First-principles data

CsRh4Pd6Zn4As4 (Cmmm)
functional: r²SCAN+rVV10
average volume per atom: 16.8 Å3/atom

BaYSnP3 (Cmcm)
functional: r²SCAN+rVV10
average volume per atom: 26.7 Å3/atom

CaMg7O8 (Fm-3m)
functional: PBEsol
average volume per atom: 9.9 Å3/atom

Ga3RhO6 (R-3)
functional: r2SCAN
average volume per atom: 9.9 Å3/atom

scandium gallium oxide (ScGaO3) (C2/m, #12)
functional: r²SCAN+rVV10
average volume per atom: 11.7 Å3/atom

CdI2-type HfSe2
functional: r²SCAN+D4
average volume per atom: 25.7 Å3/atom

RaBa23Bi15O60(NO4) (R3m, #160)
functional: r2SCAN
average volume per atom: 18.3 Å3/atom

copper selenide (Cu2Se) (P4_32_12, #96)
functional: PBEsol
average volume per atom: 15.8 Å3/atom
experimental value: Cu2Se (F-43m): volume 16.60 Å³/atom (diffraction)

Ca3MgTeSe3 (P4/mmm, #123)
functional: r²SCAN+rVV10
average volume per atom: 25.9 Å3/atom

iron telluride (Fe3Te4) (R-3, #148)
functional: r2SCAN
average volume per atom: 23.4 Å3/atom

Y3AsS3 (I4132)
functional: r2SCAN
average volume per atom: 25.8 Å3/atom

GdYBi16As6Te18 (P1, #1)
functional: r²SCAN+rVV10
average volume per atom: 33.1 Å3/atom

rubidium gadolinium copper oxide (RbGd2CuO4) (P-3m1, #164)
functional: r²SCAN+U+rVV10
average volume per atom: 16.7 Å3/atom

MoSi7Se8S7F (P1)
functional: r²SCAN+rVV10
average volume per atom: 24.4 Å3/atom

barium lanthanum platinum silicide (BaLaPtSi3) (Cmme, #67)
functional: r2SCAN
average volume per atom: 23.7 Å3/atom

Ag6Re2O8TeSe (P2_1, #4)
functional: r2SCAN
average volume per atom: 21.5 Å3/atom

hafnium zirconium nitride (HfZr4N6) (Cmcm, #63)
functional: r2SCAN
average volume per atom: 12.2 Å3/atom

praseodymium nickel antimonide (PrNiSb) (F-43m, #216)
functional: r²SCAN+rVV10
average volume per atom: 22.9 Å3/atom

molybdenum silicide (MoSi) (P4/nmm, #129)
functional: r2SCAN
average volume per atom: 13.9 Å3/atom

CuHgZnBeAlTe5 (C2, #5)
functional: r²SCAN+rVV10
average volume per atom: 27.5 Å3/atom

ordered MgHf0.9375Ti0.0625N2 (P-4m2, #115)
functional: r²SCANh
average volume per atom: 11.0 Å3/atom

erbium cobalt silicide (ErCoSi) (Pnma, #62)
functional: r2SCAN
average volume per atom: 16.2 Å3/atom

rubidium vanadium oxide (RbV4O10) (Cmcm, #63)
functional: r2SCAN
average volume per atom: 13.7 Å3/atom

Cu16Cd8RuSi7Te8S24 (Cm)
functional: r²SCANh
average volume per atom: 21.1 Å3/atom

intermetallic CsTi11Bi3 (P-3m1, #164)
functional: r²SCAN+rVV10
average volume per atom: 22.2 Å3/atom

intermetallic PdAu4 (I4/m, #87)
functional: r2SCAN
average volume per atom: 16.9 Å3/atom

BiAs3O6 (P2_12_12, #18)
functional: r²SCAN+rVV10
average volume per atom: 15.8 Å3/atom

strontium yttrium palladium phosphide (Sr2Y3Pd9P7) (P-6, #174)
functional: r²SCAN+rVV10
average volume per atom: 17.4 Å3/atom

Na5In2Ga3O10 (I-4)
functional: r²SCAN+rVV10
average volume per atom: 13.5 Å3/atom

needle-like SrHfSe3 (Pnma, #62)
functional: r²SCAN+rVV10
average volume per atom: 25.5 Å3/atom

intermetallic Y3Pd2 (P4/mbm, #127)
functional: r2SCAN
average volume per atom: 24.1 Å3/atom

Co7Ge2 (P21/m)
functional: r2SCAN
average volume per atom: 11.2 Å3/atom